Computed values

LaAg3Se3 in R-3, no. 148 | HSE06 | theoretical minimum vertical gap between the valence and conduction bands 1.83 eV | theoretical band gap including spin-orbit coupling 1.74 eV
Tl2U2Se5 in Cmce, no. 64 | HSE06 | theoretical minimum vertical gap between the valence and conduction bands 1.25 eV
Ca2RuO4 in Pbca, no. 61 | HSE06 | theoretical minimum vertical gap between the valence and conduction bands 2.09 eV
LuGaSe2 in R-3m, no. 166 | HSE06 | theoretical minimum vertical gap between the valence and conduction bands 1.78 eV | theoretical band gap including spin-orbit coupling 0.86 eV
Rb2Cu2CrS4 in P42/mcm, no. 132 | HSE06 | theoretical minimum vertical gap between the valence and conduction bands 1.55 eV
Ba4Mn3ThO12 in R-3m, no. 166 | HSE06 | theoretical minimum vertical gap between the valence and conduction bands 4.08 eV | theoretical band gap including spin-orbit coupling 4.07 eV
FePaGe2O8 in I-4m2 | HSE06 | theoretical minimum vertical gap between the valence and conduction bands 3.67 eV | theoretical band gap including spin-orbit coupling 3.37 eV
Rb2CdNp3O12 in P-1, no. 2 | r2SCAN+U | theoretical minimum vertical gap between the valence and conduction bands 1.52 eV | theoretical band gap including spin-orbit coupling 1.08 eV
CdZnTe2 in Cm, no. 8 | GW (G₀W₀@r2SCAN) | theoretical minimum vertical gap between the valence and conduction bands 2.09 eV | Z(VBM) 0.78 | QP weight at the CBM 0.80 | theoretical band gap including spin-orbit coupling 1.85 eV | theoretical spin-orbit-corrected direct band-gap energy 1.85 eV
AgZrF6 in P-1, no. 2 | HSE06 | theoretical minimum vertical gap between the valence and conduction bands 2.97 eV
Bi2InO4Br in P4/mmm | HSE06 | theoretical minimum vertical gap between the valence and conduction bands 3.08 eV | theoretical band gap including spin-orbit coupling 2.25 eV | theoretical spin-orbit-corrected direct band-gap energy 2.83 eV
BaTb2NiO5 in Immm, no. 71 | HSE06 (remark: 4f levels left out) | theoretical minimum vertical gap between the valence and conduction bands 3.82 eV
Bi2WO6 in Cmc21, no. 36 | HSE06 | theoretical minimum vertical gap between the valence and conduction bands 3.71 eV | theoretical band gap including spin-orbit coupling 3.47 eV | theoretical spin-orbit-corrected direct band-gap energy 3.60 eV
LiNH2SO3 in Pca21, no. 29 | HSE06 | theoretical minimum vertical gap between the valence and conduction bands 7.50 eV | theoretical band gap including spin-orbit coupling 7.46 eV
Pb2Pa2Se7 in Imm2, no. 44 | r2SCAN+rVV10 | theoretical minimum vertical gap between the valence and conduction bands 0.54 eV | theoretical band gap including spin-orbit coupling 0.21 eV
Ra2ZrSe4 in I4/mmm, no. 139 | r2SCAN+rVV10 | theoretical minimum vertical gap between the valence and conduction bands 0.77 eV | theoretical band gap including spin-orbit coupling 0.61 eV
PrSCl in P21/c | HSE06 (remark: 4f levels left out) | theoretical minimum vertical gap between the valence and conduction bands 3.73 eV
α-BBO (BaB2O4) | HSE06 | theoretical minimum vertical gap between the valence and conduction bands 6.28 eV | theoretical band gap including spin-orbit coupling 6.19 eV [measured: BaB2O4 (β, R3c): band gap = 6.43 eV (single crystal, 298 K, direct)]
LiAlGe in F-43m | HSE06 | theoretical minimum vertical gap between the valence and conduction bands 2.15 eV | theoretical band gap including spin-orbit coupling 0.35 eV
orthopyroxene MgGeO3 | HSE06 | theoretical minimum vertical gap between the valence and conduction bands 4.99 eV | theoretical band gap including spin-orbit coupling 4.99 eV [measured: optical gap = 5.68 eV (polycrystal, 295 K, diffuse reflectance)]
LaZnAl11O19 in P63mc, no. 186 | HSE06 | theoretical minimum vertical gap between the valence and conduction bands 6.84 eV | theoretical band gap including spin-orbit coupling 6.79 eV
PoS2 in C2/m, no. 12 | HSE06 | theoretical minimum vertical gap between the valence and conduction bands 2.15 eV | theoretical band gap including spin-orbit coupling 1.24 eV | theoretical spin-orbit-corrected direct band-gap energy 1.24 eV
FrZnF4 in I4/mcm, no. 140 | HSE06 | theoretical minimum vertical gap between the valence and conduction bands 1.88 eV | theoretical band gap including spin-orbit coupling 1.83 eV
BaSrYNbO6 in P222, no. 16 | HSE06 | theoretical minimum vertical gap between the valence and conduction bands 4.58 eV | theoretical band gap including spin-orbit coupling 4.57 eV
CaInMo2O8 in I-4, no. 82 | HSE06 | theoretical minimum vertical gap between the valence and conduction bands 1.80 eV
CsU2O4F5 in Cmcm, no. 63 | HSE06 | theoretical minimum vertical gap between the valence and conduction bands 4.98 eV | theoretical band gap including spin-orbit coupling 4.37 eV | theoretical spin-orbit-corrected direct band-gap energy 4.37 eV
Tl2MnBr4Cl2 in I4/mmm, no. 139 | HSE06 | theoretical minimum vertical gap between the valence and conduction bands 1.08 eV | theoretical band gap including spin-orbit coupling 1.06 eV
C12H20N2OSi in P21 | r2SCAN+rVV10 | theoretical minimum vertical gap between the valence and conduction bands 3.31 eV
TlScTe2 in P63/mmc | HSE06 | theoretical minimum vertical gap between the valence and conduction bands 1.29 eV | theoretical band gap including spin-orbit coupling 0.21 eV | theoretical spin-orbit-corrected direct band-gap energy 1.10 eV
ZnMo8O10 in I41, no. 80 | HSE06 | theoretical minimum vertical gap between the valence and conduction bands 0.85 eV
PdCr2O6 in Pnnm, no. 58 | HSE06 | theoretical minimum vertical gap between the valence and conduction bands 2.15 eV
Sr2CrSnO6 in P4/mmm, no. 123 | HSE06 | theoretical minimum vertical gap between the valence and conduction bands 2.41 eV | theoretical band gap including spin-orbit coupling 2.39 eV